- orthorhombic tungsten molybdenum silicide WMo2Si6 [C222], +1.6% [010] uniaxial strain: PET-OMAD-S+D3(BJ) (machine-learned potential) E_strained − E_unstrained 3.793 meV/atom, σ (uniaxial, tension positive) 5.726 GPa
- PbPTe3, ultrathin sheet: BLYP formation enthalpy -0.1 eV atom⁻¹
- tetragonal titanium niobium oxide TiNbO4 [I-4m2], +1.5% [100] uniaxial strain, lateral dimensions fixed: PBE net magnetic moment μ 0.1 Bohr magnetons per atom
- Mg2Zn5S6Se [R3m]: LDA formation enthalpy -1.0 eV atom⁻¹
- trigonal copper aluminum telluride CuAlTe2 [P3m1], -3% (0001) biaxial strain: PBE (remark: without LO-TO splitting) ω_max(Γ) 351 cm⁻¹
- Tm4Mn3Al16 [P4/mmm]: PBE formation enthalpy -0.3 eV atom⁻¹
- orthorhombic cobalt nickel silicide CoNi3Si8 [Cmmm]: MS2 cell volume per atom 13 Å3/atom
- trigonal indium aluminum antimonide InAlSb2 [P3m1], +1% [11-20] uniaxial strain: HSE06 computed band gap Eg 0.9 eV
- tetragonal gold bromide AuBr [P42/ncm]: PBE+D3(BJ) density 8.341 g/cc, lattice constant a 4.209 Å [observed: a = 4.296, c = 12.146 Å (diffraction); AuBr (phase not stated): density 7.9 g/cm³]
- orthorhombic PbZnSSe [Amm2]: rev-vdW-DF2 lattice constant a 3.661 Å, unit cell dimension b 3.659 Å, length of lattice vector c 14.02 Å, density 6.782 g/cc, mean NN distance 2.629 Å
- ScIn2GaO6 [R3], +3% biaxial strain in the (0001) plane: PBE lattice constant a 5.553 Å, length of lattice vector c 14.01 Å, density 5.864 g/cc, mean NN distance 2.082 Å, shortest O–neighbor distance in the first coordination shell 2.019 Å, longest O bond length in the first coordination shell 2.318 Å
- rhombohedral gallium indium nitride Ga4InN5 [R-3m]: PBE electron band mass 0.23 m_e
- monoclinic Pd2TeSe3 [P21]: MACE-MPA-0 (machine-learned potential) cell volume per atom 22 Å3/atom
- ScInSb2Te6, ultrathin sheet: HSEsol (remark: doubtful) ionization energy 5.3 eV
- rock-salt PbTe [Fm-3m]: PBE (remark: without LO-TO splitting) ω_max(Γ) 36 cm⁻¹ [observed: highest zone-centre phonon 25.81 cm⁻¹ (rocksalt, single crystal, 100 K, inelastic neutron scattering)]
- monoclinic Fe-Co-Ni compound Fe3CoNi8 [P2/m]: r2SCAN net magnetic moment μ 1.4 Bohr magnetons per atom
- SiSn [P3m1]: HSE06@PBE computed band gap Eg 0.7 eV
- In2GaN3 [Pm], +2.4% uniaxial strain along [010], other dimensions held: PBEsol E_strained − E_unstrained 5.785 meV/atom, σ (uniaxial, tension positive) 5.620 GPa
- hexagonal Pt4GeV [P-6m2], -2.4% (0001) biaxial strain: PBEsol computed band gap Eg 0.0 eV
- monoclinic Co2GeS2Se [P21]: PBEsol cell volume per atom 14 Å3/atom
- HfW2CN2 [P3m1], at 6 GPa: r2SCAN cell volume per atom 11 Å3/atom
- defect chalcopyrite CdGa2Te4, +2% (100) biaxial strain, out-of-plane dimension fixed: PBEsol computed band gap Eg 1.0 eV
- tetragonal Ti-Ta-Ru compound TiTaRu2 [P4/mmm], P = 4 GPa: r2SCAN electronic density of states near the Fermi level (within about 0.2 eV) 0.697 states/eV per atom, mean Fermi speed 3.202 10⁵ m/s
- rhombohedral GeSb2Se4 [R-3m]: rVV10 density 5.764 g/cc, mean NN distance 2.836 Å, lattice constant a 4.096 Å, length of lattice vector c 37.60 Å, shortest distance between germanium and a neighbouring atom 2.815 Å